First-principles data

crystal; symmetry; case; method; result; expt.
wolframite-type gallium tantalate; P2/c; -; HSE06; "calculated widest band gap in the vicinity of the Fermi level 5.133 eV; calculated gap between the highest occupied and lowest unoccupied levels 5.133 eV"; band gap 4.61 eV (powder, diffuse reflectance)
rhombohedral AgVF6; R-3; -; GW (G0W0@PBE); "calculated widest band gap in the vicinity of the Fermi level 2.815 eV; calculated gap between the highest occupied and lowest unoccupied levels 2.815 eV"; -
hexagonal Sr2H3NO6; P-62m; Si-on-N substitution (Si_{N}), 16.7% Si-doped; HISS; "calculated widest band gap in the vicinity of the Fermi level 5.094 eV; calculated gap between the highest occupied and lowest unoccupied levels 0.812 eV; total magnetization of the cell 1 Bohr magnetons; maximum local spin moment 0.281 Bohr magnetons"; -
Ca2Al2O5; Ima2; Pd substituting for Al (4-fold site), 1 in 8; HSE06; "calculated widest band gap in the vicinity of the Fermi level 2.796 eV; calculated gap between the highest occupied and lowest unoccupied levels 1.580 eV; total magnetization of the cell 1 Bohr magnetons; maximum local spin moment 0.507 Bohr magnetons"; -